Computed values

barium nickel lead oxide (BaNi₂Pb₂O₇) (I4/mmm); r2SCAN (remark: not the ground state); mean density of states in a window of roughly ±0.4 eV centred on E_F: 0.190 states/eV per atom; spin polarization near the Fermi level: 34.55 %; maximum spin magnetic moment on a single atom: 1.693 Bohr magnetons
V2RhC (R3m); SOGGA (remark: doubtful: it includes the strain energy of another functional's geometry); formation energy from the elements: -0.51 eV/atom
Mg2 O8 P2 Sr1 (R3̄), in the unit cell of BaMg₂P₂O₈; r2SCAN; mean NN distance: 1.725 Å; mean distance d_avg of the 12 nearest atoms from the Sr site: 2.999 Å
silver aluminum tin sulfide (AgAlSnS₄) (I4̄); LDA; elastic Debye temperature θ_D: 262.3 K
scandium copper aluminum germanide (Sc₃CuAl₃Ge₂) (P6̄2m); PBEsol; C44: 84.45 GPa; ν_VRH: 0.230; polycrystalline longitudinal sound velocity: 6.379 km/s; aggregate shear-wave velocity V_S: 3.779 km/s; elastic Debye temperature θ_D: 485.8 K
N1 Sb1 Ti2 (R3m); PBEsol; volume per atom: 14.1 Å3/atom
D022 TaPd₃; N12; mean density of states in a window of roughly ±0.2 eV centred on E_F: 0.380 states/eV per atom; average Fermi velocity: 5.125 10⁵ m/s
lanthanum lutetium gold oxide (La₃LuAu₄O₄) (I4mm); HSE06; formation energy from the elements: -2.26 eV/atom
NbPt3 (Pm-3m); PBEsol; volume per atom: 15.4 Å3/atom; vs observed: NbPt3 (P21/m): volume = 15.35 Å³/atom (diffraction)
B1 N3 Ti4 (Pm3̄m); PET-OMAD-S (machine-learned potential); formation energy from the elements: -1.62 eV/atom
sodium indium gallium telluride (Na₂InGaTe₄) (I4̄2m); HSE06; formation energy from the elements: -0.68 eV/atom
MgSiAs2 (Pna21); PBEsol; volume per atom: 23.4 Å3/atom
intermetallic WMo₂ (Fd3̄m); HSE06; theoretical electronic band gap: 0.00 eV
gadolinium silver oxide (GdAgO₂) (R3̄m); HSE12s; net spin moment: 1.75 μB/atom
intermetallic FeGa (P6/mmm); r2SCAN (remark: without LO-TO splitting); highest-frequency Γ mode without LO–TO splitting: 327 1/cm
intermetallic WCu (P4/mmm); r2SCAN; mean density of states in a window of roughly ±0.2 eV centred on E_F: 0.821 states/eV per atom; average Fermi velocity: 4.870 10⁵ m/s; ħω_p (directional average): 7.237 eV; ab-plane unscreened plasma frequency: 7.977 eV; ω_p ∥ c: 5.467 eV; ρ × λ (directional average): 6.124 10⁻¹⁶ Ω m²
magnesium selenide (MgSe₂) (Pnnm); PBEsol; theoretical electronic band gap: 0.99 eV
B1 Ga1 P4 Y2 (Pm); LAK; mean density of states in a window of roughly ±0.2 eV centred on E_F: 0.148 states/eV per atom
intermetallic YAg (Cmcm); AM05; formation energy from the elements: -0.30 eV/atom; vs observed: YAg (Pm-3m): formation enthalpy = -53.6 kJ/mol
GaAlNP (Pmn21); HSE06; formation energy from the elements: -0.50 eV/atom
intermetallic Mo₂Ru₄RhAl (R3̄m); r2SCAN; theoretical electronic band gap: 0.00 eV
Hg4 Mg1 S1 Se4 (R3m); r2SCAN; min. optical phonon freq. at Γ (imag. as negative): 16.33 1/cm
Al5 N2 P2 Sb1 (R3m), uniaxially strained by +0.75% along [112̄0]; r2SCAN (remark: doubtful); mean density of states in a window of roughly ±0.2 eV centred on E_F: 0.178 states/eV per atom
Cs1 Ge1 S2 Se1 (P1); r2SCAN; average electron effective mass: 0.88 mₑ